Simulation summary

orthorhombic TaAgK2S4 (Fddd, No. 70) by HSE06@PBE → calculated band gap 3.64 eV
orthorhombic copper(II) selenide (Cmcm, No. 63), +0.8% biaxial strain in the (001) plane by PBEsol → calculated band gap 0.00 eV
In3GaTe2Se2 (P3m1) by r2SCAN+D3(BJ) → calculated band gap 0.41 eV
tetragonal ordered Hf0.5Zr0.5N (P4/mmm, No. 123), -1% uniaxial strain along [100] by r²SCAN → calculated band gap 0.00 eV
1T-titanium diselenide (P-3m1, No. 164), -1.6% biaxial strain in the (0001) plane by LDA → calculated band gap 0.00 eV; vs experiment: unstrained TiSe2 (1T, normal state (1x1x1), P-3m1): band gap = 0.07 eV (300 K, earlier equilibrium experiments)
rhombohedral ordered AlP0.5As0.5 (R3m, No. 160) by LDA → calculated band gap 1.24 eV
tetragonal Ru2CaSrO6 (I-42m, No. 121), -2.4% biaxial strain in the (001) plane by r²SCAN → calculated band gap 0.00 eV
TaP (I41md), -1.6% uniaxial strain along [100] by rSCAN → calculated band gap 0.00 eV; vs experiment: unstrained TaP (I41md): band gap = 0 eV (metallic, no gap)
cubic platinum silicide (Pm-3m, No. 221) by AM05 → calculated band gap 0.00 eV; vs experiment: PtSi (phase not stated): band gap = 0 eV (metallic, no gap)
Ti4S7Se (Pm) by PBE → calculated band gap 0.00 eV
Mg3Zn5S7Se (P3m1) by HSE06@PBE → calculated band gap 2.83 eV
trigonal ordered Mg0.25Zn0.75O (P3m1, No. 156) by LDA → calculated band gap 1.15 eV; vs experiment: Mg0.25Zn0.75O (alloy, wurtzite, P63mc): band gap = 3.8 eV (film, 300 K, optical absorption)
cubic AlMn2Nb (Fm-3m, No. 225) by LAK → calculated band gap 0.00 eV
trigonal Cd6SSe2Te3 (P3m1, No. 156) by PBE0 → calculated band gap 1.72 eV
cubic calcium fluoride by HSE06@PBE → calculated band gap 9.21 eV; vs experiment: band gap = 12.0 eV (approximate value)
rutile germanium dioxide by HSE06@PBE → calculated band gap 3.46 eV; vs experiment: band gap = 4.68 eV (rutile, 10 K, optical absorption)
monoclinic ordered Ge0.75Si0.25O2 (P2/m, No. 10), +0.8% biaxial strain in the (010) plane by GW (G₀W₀@PBE) → calculated band gap 4.21 eV
hexagonal Zn3Li (P63/mmc, No. 194) by optB86b-vdW → calculated band gap 0.00 eV
rhombohedral Cd5SSe2Te2 (R3m, No. 160) by optB88-vdW → calculated band gap 0.00 eV
monoclinic Al3GaSb2As2 (Pm, No. 6) by r²SCAN → calculated band gap 0.69 eV
AsSbSeTe2, two-dimensional structure by HSE03 → calculated band gap 0.93 eV
YTaO4 (P21), +2.4% biaxial strain in the (001) plane, other dimensions held by PBEsol → calculated band gap 3.05 eV; vs experiment: unstrained YTaO4 (phase not stated): optical gap = 5.2 eV (luminescence excitation spectrum)
rhombohedral sodium lutetium sulfide (R-3m, No. 166) by LDA → calculated band gap 1.90 eV
rhombohedral nickel orthotellurate (R3, No. 146) by PBE (remark: not the ground state) → calculated band gap 0.16 eV; vs experiment: band gap = 2.6 eV (single crystal, optical transmittance)